DFT results

Measurements on undoped CuSiO3 (dehydrated dioptase, R-3) find a band gap of 3.52 eV (powder, 300 K, UV-VIS reflectance). Within BEEF-vdW, Bi substituting for Si in CuSiO3 (Pmma) (1 in 6) (remark: not the ground state; doubtful: the cell isn't fully relaxed) is found to have a computed largest E_g near the Fermi energy of 1.923 eV and a computed HOMO-LUMO energy gap ΔE_HL of 0.000 eV.
A substitutional Pb impurity at the In site (PbIn) (site 3 of 4) in In₄Al₃P₃As₄ (Cm) (1 in 12) was studied in HSE06, where its computed largest E_g near the Fermi energy equals 0.369 eV and its computed HOMO-LUMO energy gap ΔE_HL equals 0.000 eV.
Within r2SCAN, K₂LaYO₄ (P2/m) is found to have a computed largest E_g near the Fermi energy of 4.043 eV and a computed HOMO-LUMO energy gap ΔE_HL of 4.043 eV.
HSbS2 (P-1) was studied in HSE06+D3(BJ), where its computed largest E_g near the Fermi energy equals 1.948 eV and its computed HOMO-LUMO energy gap ΔE_HL equals 1.948 eV.
Within mBEEF, a substitutional Lu impurity at the Sc site (LuSc) in ordered Rb₀.₅K₀.₅ScS₂ (P-6m2) (1 in 8) is found to have a computed largest E_g near the Fermi energy of 2.457 eV and a computed HOMO-LUMO energy gap ΔE_HL of 2.457 eV.
Within r2SCAN, a substitutional Cd impurity at the Al site (CdAl) (site 1 of 2) in Ga₂AlP₃ (Pm) (1 in 4) is found to have a computed largest E_g near the Fermi energy of 1.641 eV and a computed HOMO-LUMO energy gap ΔE_HL of 0.000 eV.
NaLi₂AsO₄ (Pmn2₁) was studied in SCAN, where its computed largest E_g near the Fermi energy equals 4.833 eV and its computed HOMO-LUMO energy gap ΔE_HL equals 4.833 eV.
Within HSE06, a neutral P antisite on the Ga site (PGa) in GaPOS₃ (P1) (36-atom cell) is found to have a computed largest E_g near the Fermi energy of 2.942 eV and a computed HOMO-LUMO energy gap ΔE_HL of 2.942 eV.
A neutral O-site vacancy (VO) (next to 1 Pd) in KGdPdO₃ (C2/m) (36-atom cell) was studied in DSH, where its computed largest E_g near the Fermi energy equals 2.628 eV, its computed HOMO-LUMO energy gap ΔE_HL equals 2.628 eV, its total spin moment per cell equals 42 μ_B and its maximum local spin moment equals 6.995 μ_B.
Experiment gives Cu2CdSnS4 (I-42m) a band gap of 1.39 eV (tetragonal). Within PBE0, stannite Cu2CdSnS4 (I-42m) (remark: doubtful) is found to have a computed largest E_g near the Fermi energy of 1.703 eV.
As measured, undoped WO3 (P21/c) has a band gap of 2.7 eV (indirect). A substitutional Fe impurity at the W site (FeW) in alpha-WO₃ (P4/ncc) (1 in 8) was studied in r2SCAN+rVV10 (remark: doubtful: the cell isn't fully relaxed), where its computed largest E_g near the Fermi energy equals 0.447 eV and its computed HOMO-LUMO energy gap ΔE_HL equals 0.000 eV.
Within SCAN, a substitutional Sr impurity at the Na site (SrNa) in NaBC (P6₃/mmc) (12.5% Sr) (remark: doubtful: the moment doesn't fit the electron count, so bands are partly filled on this k-mesh) is found to have a computed largest E_g near the Fermi energy of 0.461 eV and a computed HOMO-LUMO energy gap ΔE_HL of 0.000 eV.
Within r2SCAN, a neutral Sb vacancy in YCd2SbO6 (R3) (40-atom cell) is found to have a computed largest E_g near the Fermi energy of 1.287 eV and a computed HOMO-LUMO energy gap ΔE_HL of 0.397 eV.
Within r2SCAN, Ga₃Al₃AsSb₅ (P3m1) is found to have a computed largest E_g near the Fermi energy of 0.599 eV and a computed HOMO-LUMO energy gap ΔE_HL of 0.599 eV.
Experimentally, undoped ScCuO2 (3-layer polytype, R-3m) has an optical gap of 3.88 eV (powder, UV-vis absorption spectra). Within HSE06, a substitutional Sn impurity at the Sc site (SnSc) in delafossite ScCuO₂ (R-3m) (1 in 13) is found to have a computed largest E_g near the Fermi energy of 1.843 eV, a computed HOMO-LUMO energy gap ΔE_HL of 1.033 eV, a total spin moment per cell of 1 μ_B and a maximum local spin moment of 0.356 μ_B.
Within PBEsol, Ba2MnTe3 (Pnma) (remark: not the ground state) is found to have a computed largest E_g near the Fermi energy of 0.613 eV and a computed HOMO-LUMO energy gap ΔE_HL of 0.613 eV.
Experimentally, Cu2ZnSnSe4 (kesterite, I-4) has a band gap of 1.05 eV (300 K, direct). Cu2ZnSnSe4 (I-42m) was studied in HSEsol (remark: doubtful), where its computed largest E_g near the Fermi energy equals 0.544 eV.
Within PBEsol0, CaGeO₃ perovskite (Pnma) is found to have a computed largest E_g near the Fermi energy of 4.923 eV and a computed HOMO-LUMO energy gap ΔE_HL of 4.923 eV.
Te substituting for P (site 4 of 4) in In7AlP8 (Fmm2) (6.25% Te) was studied in HSE06, where its computed largest E_g near the Fermi energy equals 1.453 eV and its computed HOMO-LUMO energy gap ΔE_HL equals 0.000 eV.
A substitutional Se impurity at the Cl site (SeCl) in Cs₂TlTiCl₆ (R-3) (1 in 18) was studied in r2SCAN, where its computed largest E_g near the Fermi energy equals 1.423 eV and its computed HOMO-LUMO energy gap ΔE_HL equals 0.575 eV.
Within LDA, YAlO₃ (Pnma) is found to have a computed largest E_g near the Fermi energy of 5.527 eV and a computed HOMO-LUMO energy gap ΔE_HL of 5.527 eV.
Within r2SCAN+D3(BJ), a substitutional Ti impurity at the Bi site (TiBi) in Li₂YBiTe₄ (P2/m) (1 in 4) is found to have a computed largest E_g near the Fermi energy of 0.520 eV and a computed HOMO-LUMO energy gap ΔE_HL of 0.520 eV.
As measured, undoped Li2ZnSnSe4 (monoclinic, Pc) has a band gap of 1.87 eV. Te substituting for Se (site 2 of 4) in Li2ZnSnSe4 (Pc) (1 in 16) was studied in DD-RSH-CAM+SOC, where its computed largest E_g near the Fermi energy equals 2.920 eV and its computed HOMO-LUMO energy gap ΔE_HL equals 2.920 eV.
SrZnBiSb (C2/m) was studied in B1WC (remark: doubtful), where its computed largest E_g near the Fermi energy equals 0.301 eV and its computed HOMO-LUMO energy gap ΔE_HL equals 0.301 eV.